DFT results

Compound  Symmetry  Case  Functional  Remark  Result  observed
ScAuF4  Cmmm  -  PBE+D3(BJ)  doubtful  hole mass (harmonic mean over directions) 2.273 m_e  -
Ni2MnSb  P4/mmm  ordering with P4/mmm symmetry, 67% of pairs unlike  PET-OMat-S (machine-learned potential)  -  volume 13.6 Å³/atom  Ni2MnSb (Fm-3m): volume 13.50 Å³/atom (diffraction)
CaNa4CS  P-6m2  +3% shear deformation between [11-20] and [0001]  CHGNet 0.3.0 (machine-learned potential)  doubtful: it relaxed to a cell whose proportions differ from the given one's by over 8%  energy relative to the unstrained cell 0.876 meV/atom; shear stress 0.377 GPa  -
AlB2-type CaSi2  P6/mmm  -  r2SCAN  -  calculated band gap 0.00 eV  CaSi2 (Cc type, tetragonal): band gap 0 eV (a metal, no gap)
W5Ta3  Pmmm  -  LDA  -  bulk modulus 297 GPa  -
Ba2Sb2O5  P21/c  -  PBE  -  mean electron mass 0.57 m_e  -
diamond-cubic Ge  Fd-3m  -  LDA  -  shear modulus (Hill average) 55.35 GPa; Young's modulus (Hill average) 132.5 GPa; elastic constant C11 128.0 GPa; elastic constant C12 45.39 GPa; elastic constant C44 67.34 GPa  shear modulus 53.82 GPa (cubic, 298 K), Young's modulus 133 GPa (single crystal, 298 K, whisker, along its axis), C11 128.4 GPa (single crystal), C12 48 GPa (cubic, single crystal, 298 K), C44 67.7 GPa (diamond structure, 298 K)
LiSc2Ga2  P4/mbm  +1.2% biaxial strain in the (100) plane  r2SCAN  -  lattice constant c 4.159 Å; density 4.026 g/cm³; mean distance to the nearest neighbour 2.717 Å; shortest distance from Sc to its first shell of neighbours 2.834 Å; longest distance from Sc to its first shell of neighbours 3.637 Å; strain normal to the (100) plane -1.078 %  -
ordered Sn0.125Ge0.125Si0.75  Amm2  +1.6% axial strain in the [010] direction  LAK  -  calculated smallest direct gap 0.778 eV  -
otavite (CdCO3)  R-3c  +1.5% biaxial strain in the (10-10) plane  r2SCAN  -  volume 11.8 Å³/atom  unstrained CdCO3 (R-3c): volume 11.39 Å³/atom (diffraction)
AlSb  Pa-3  -  PBEsol  -  energy relative to the wurtzite structure 81.93 meV/atom  -
rock-salt barium oxide  -  -  WC  -  shear modulus (Hill average) 40.19 GPa; Young's modulus (Hill average) 102.9 GPa; elastic constant C11 142.3 GPa; elastic constant C12 45.89 GPa; elastic constant C44 35.58 GPa  shear modulus 35.4 GPa, C11 121 GPa (rocksalt), C12 50.03 GPa (rock salt, 298 K), C44 34 GPa (single crystal, single-crystal ultrasonics)
ReMo3S8  Pmm2  -3% equibiaxial strain in (010)  PBE  -  density of states within about 0.4 eV of the Fermi level 0.219 states/eV per atom  -
AgCo  Cmmm  -  EAM (force field)  without LO-TO splitting  top optical phonon 235 cm-1  -
KLiTe  P4/nmm  +2% biaxial strain in the (001) plane  PBEsol  -  energy relative to the unstrained cell 2.797 meV/atom; mean in-plane stress, positive in tension 0.733 GPa  -
B2 CuY  -  -  PBEsol  without LO-TO splitting  top optical phonon 149 cm-1  -